Calculated properties

Measurements on LiNiO2 (R-3m) find a highest zone-centre phonon of 545 cm⁻¹ (powder, Raman scattering). harmonic phonons (r2SCAN+U, with PBEsol+U's Born charges) predicts that lithium nickel dioxide in C2/m has a r2SCAN+U frequency of the lowest zone-center optical mode (imaginary reported as negative) of 235 cm⁻¹, an ω_max(Γ) (r2SCAN+U, no LO-TO splitting) of 614 cm⁻¹, a lowest phonon frequency at cell-doubling wave vectors (r2SCAN+U, negative if imaginary) of 81 cm⁻¹, a r2SCAN+U most negative phonon frequency (0 if no imaginary modes) of 0 cm⁻¹, a maximum phonon frequency ω_max calculated with r²SCAN+U of 670 cm⁻¹ and an average phonon frequency (r2SCAN+U) of 383 cm⁻¹.
harmonic phonons (r2SCAN+U, with PBEsol+U's Born charges) predicts that gamma-lithium iron dioxide in I4_1/amd has a r2SCAN+U frequency of the lowest zone-center optical mode (imaginary reported as negative) of 145 cm⁻¹, an ω_max(Γ) (r2SCAN+U, no LO-TO splitting) of 535 cm⁻¹, a lowest phonon frequency at cell-doubling wave vectors (r2SCAN+U, negative if imaginary) of 116 cm⁻¹, a r2SCAN+U most negative phonon frequency (0 if no imaginary modes) of 0 cm⁻¹, a maximum phonon frequency ω_max calculated with r²SCAN+U of 646 cm⁻¹ and an average phonon frequency (r2SCAN+U) of 362 cm⁻¹.
harmonic phonons (r2SCAN+U, with PBEsol+U's Born charges) gives α-NaFeO2 in R-3m a r2SCAN+U frequency of the lowest zone-center optical mode (imaginary reported as negative) of 176 cm⁻¹, an ω_max(Γ) (r2SCAN+U, no LO-TO splitting) of 550 cm⁻¹, a lowest phonon frequency at cell-doubling wave vectors (r2SCAN+U, negative if imaginary) of 86 cm⁻¹, a r2SCAN+U most negative phonon frequency (0 if no imaginary modes) of 0 cm⁻¹, a maximum phonon frequency ω_max calculated with r²SCAN+U of 586 cm⁻¹ and an average phonon frequency (r2SCAN+U) of 326 cm⁻¹.
harmonic phonons (r2SCAN+U, with PBE+U's Born charges) predicts that Co1 Ni3 O4 in R-3m has a r2SCAN+U frequency of the lowest zone-center optical mode (imaginary reported as negative) of 129 cm⁻¹, an ω_max(Γ) (r2SCAN+U, no LO-TO splitting) of 561 cm⁻¹, a lowest phonon frequency at cell-doubling wave vectors (r2SCAN+U, negative if imaginary) of 67 cm⁻¹, a r2SCAN+U most negative phonon frequency (0 if no imaginary modes) of 0 cm⁻¹, a maximum phonon frequency ω_max calculated with r²SCAN+U of 577 cm⁻¹ and an average phonon frequency (r2SCAN+U) of 318 cm⁻¹.
harmonic phonons (r2SCAN+U, with PBEsol+U's Born charges) gives Li10 Mn3 Ni2 O15 in C2/m a r2SCAN+U frequency of the lowest zone-center optical mode (imaginary reported as negative) of 64 cm⁻¹, an ω_max(Γ) (r2SCAN+U, no LO-TO splitting) of 722 cm⁻¹, a lowest phonon frequency at cell-doubling wave vectors (r2SCAN+U, negative if imaginary) of 31 cm⁻¹, a r2SCAN+U most negative phonon frequency (0 if no imaginary modes) of 0 cm⁻¹, a maximum phonon frequency ω_max calculated with r²SCAN+U of 730 cm⁻¹ and an average phonon frequency (r2SCAN+U) of 422 cm⁻¹.
r2SCAN+U, harmonic predicts that Ca1 F6 Ni1 in R-3 has a r2SCAN+U frequency of the lowest zone-center optical mode (imaginary reported as negative) of 59 cm⁻¹, an ω_max(Γ) (r2SCAN+U, no LO-TO splitting) of 645 cm⁻¹, a lowest phonon frequency at cell-doubling wave vectors (r2SCAN+U, negative if imaginary) of 51 cm⁻¹, a r2SCAN+U most negative phonon frequency (0 if no imaginary modes) of 0 cm⁻¹, a maximum phonon frequency ω_max calculated with r²SCAN+U of 709 cm⁻¹ and an average phonon frequency (r2SCAN+U) of 321 cm⁻¹.
As measured, MnO (Fm-3m) has a highest zone-centre phonon of 293.6 cm⁻¹ (rhombohedrally distorted rock salt, type-II antiferromagnetic, single crystal, 4.3 K, inelastic neutron scattering). harmonic phonons (r2SCAN+U, with PBE+U's Born charges) predicts that rock-salt manganous oxide in Fm-3m has a r2SCAN+U frequency of the lowest zone-center optical mode (imaginary reported as negative) of 240 cm⁻¹, an ω_max(Γ) (r2SCAN+U, no LO-TO splitting) of 286 cm⁻¹, a lowest phonon frequency at cell-doubling wave vectors (r2SCAN+U, negative if imaginary) of 135 cm⁻¹, a r2SCAN+U most negative phonon frequency (0 if no imaginary modes) of 0 cm⁻¹, a maximum phonon frequency ω_max calculated with r²SCAN+U of 537 cm⁻¹ and an average phonon frequency (r2SCAN+U) of 267 cm⁻¹.
When LiCoO2 (rhombohedral layered, R-3m) is measured, the highest zone-centre phonon is 595 cm⁻¹ (Raman spectroscopy). r2SCAN+U, harmonic predicts that lithium cobaltate in R3m (element: Li) has a r2SCAN+U frequency of the lowest zone-center optical mode (imaginary reported as negative) of 184 cm⁻¹, an ω_max(Γ) (r2SCAN+U, no LO-TO splitting) of 622 cm⁻¹, a lowest phonon frequency at cell-doubling wave vectors (r2SCAN+U, negative if imaginary) of -48 cm⁻¹, a r2SCAN+U most negative phonon frequency (0 if no imaginary modes) of -48 cm⁻¹ and a maximum phonon frequency ω_max calculated with r²SCAN+U of 710 cm⁻¹.